Calculated properties

Compound; Symmetry; Case; Theory; Remark; Result; lab value
VSe5; Cmcm, orthorhombic; ultrathin sheet, 2L; HSE06+D3(BJ); -; work function 4.4 eV; -
Rh3In; I4/mmm; Ge substituting for In, 1 in 8; PET-OMAD-S (machine-learned potential); -; substitution energy -0.5 eV; -
(010)-oriented ZnBa2NAs surface; P2_1/m, monoclinic; 8.3 Å thin film; HSE06; -; ionization potential 3.2 eV; -
Mg2Sr3; P4/mbm, tetragonal; La_Sr defect (14-fold site), substitution level 1/24; r2SCAN; -; density of states within about 0.4 eV of the Fermi level 1.019 states/eV per atom; -
Ti4WGe3; C2/c; -; vdW-DF-cx; -; density of states within about 0.4 eV of the Fermi level 0.779 states/eV per atom; -
Heusler SnCo2Mn; -; Pt_Sn defect, substitution level 1/8; MS-B86bl; doubtful: it includes the strain energy of another functional's geometry; substitution energy 0.5 eV; -
Ti2Pt12ZnGa; I4/mmm; -; r2SCAN; -; volume 15 Å³/atom; -
(100)-oriented Ga3PtSr surface; I4mm, tetragonal; 8.7 Å thin film; r²SCAN+SOC; doubtful: it includes the strain energy of another functional's geometry; surface energy 1.0 J/m2; -
CuBSSe; Cc, monoclinic; Cl_S defect, substitution level 1/10; r²SCAN+D3(BJ)-ATM; -; "net spin moment of the cell 1 μB; largest spin moment on one atom 0.227 μB"; -
SnPd5Se; P4/mmm, tetragonal; Ge_Sn defect, substitution level 1/4; SevenNet-0 (machine-learned potential); -; substitution energy 0.5 eV; -
NbNi3; R-3m; -; HSE06; doubtful: it includes the strain energy of another functional's geometry; formation energy -0.2 eV/atom; NbNi3 (Pmmn): formation enthalpy -127.2 kJ/mol (powder, calorimetry)
ordered W0.5Mo0.5STe; -; neutral v_S defect (next to 2 Mo and 1 W) in a sheet, 36-atom supercell; HSE06; -; "height between the outermost atoms 3.399 Å; mean outward shift of the defect site's first shell of neighbours -0.005 Å; largest shift of a host atom 0.073 Å"; -
MnIr5; Cmmm; (010) surface, 22.7 Å film; SevenNet-l3i5 (machine-learned potential); -; surface energy 2.4 J/m2; -
(100)-oriented Ru2SrGe2 surface; I4/mmm, tetragonal; 4.3 Å thin film; r2SCAN; -; density of states within about 0.2 eV of the Fermi level 0.941 states/eV per atom; -
CuTeSe; P2_13, cubic; -; LDA; doubtful: it includes the strain energy of another functional's geometry; formation energy 0.0 eV/atom; -
Pd5AuInSb; Amm2; -; LDA; doubtful: it includes the strain energy of another functional's geometry; energy of mixing from Pd6InSb and Au6InSb in the P-6m2 structure -15.88 meV/atom; -
IrMoV2; Fm-3m, cubic; -; optB88-vdW; -; density of states within about 0.4 eV of the Fermi level 1.234 states/eV per atom; -
PdMg2O4; Cmmm, orthorhombic; -; HSE06; -; formation energy -1.8 eV/atom; -
ordered In0.625Ga0.375P0.75Sb0.25; Fmm2, orthorhombic; neutral Cu_i defect, 32-atom host supercell, chemical potentials taken from the elemental phases; PBEsol; doubtful; formation energy 1.4 eV; -
CuPt3Sc3Ge2; P31m, trigonal; Zr_Sc defect, substitution level 1/9; r2SCAN; -; "lattice constant a 6.607 Å; lattice constant c 3.964 Å; mean distance from the doped site to its 11 nearest neighbours 2.934 Å; change in volume per atom 0.123 %"; -
(101)-oriented L10 IrV surface; P4/mmm, tetragonal; 17.4 Å thin film; LDA; doubtful: it includes the strain energy of another functional's geometry; surface energy 2.8 J/m2; -
Y2Fe2CSn2; C2/m; Ru substituting for Fe, 1 in 8; r2SCAN; -; density of states within about 0.4 eV of the Fermi level 0.545 states/eV per atom; -
Pd7Pt2; P-31m, trigonal; -; EAM (force field); -; bulk modulus 215 GPa; -
Zr3C2Si; P63/mmc; neutral O interstitial, 36-atom cell; HSE06; -; density of states within about 0.4 eV of the Fermi level 0.245 states/eV per atom; -
CoAg2Al2; I4mm; -; r2SCAN; -; "lattice constant a 3.008 Å; lattice constant c 16.39 Å"; -
mullite-type Fe4Bi2O9; -; P_O defect (site 1 of 4), substitution level 1/18; r²SCAN+rVV10; "not the ground state; doubtful: the result may owe much to the strain of another method's geometry"; calculated gap between filled and empty levels 0.000 eV; -
At2Br; -; I_Br defect in a sheet, substitution level 1/12; r²SCAN+D4; doubtful; electron affinity 4.8 eV; -
Cr2W2CN3; P-6m2, hexagonal; B_C defect, substitution level 1/4; MS0; -; density of states within about 0.4 eV of the Fermi level 0.518 states/eV per atom; -
BiMoTi2; P4/mmm, tetragonal; neutral Ti_Mo defect, 32-atom supercell; LDA; -; density of states within about 0.4 eV of the Fermi level 0.815 states/eV per atom; -
Zn4Se3Te; Pmm2; neutral Se vacancy (site 1 of 2), 32-atom cell, from the pure elements; r²SCAN+rVV10+SOC; -; formation energy 2.7 eV; -
Na2TaNbO6; R3; -; PBEsol; -; volume 12 Å³/atom; -
ordered GaSe0.5S0.5; -; Bi_Se defect in a sheet, substitution level 1/8; MS0; doubtful: it includes the strain energy of another functional's geometry; substitution energy 2.7 eV; -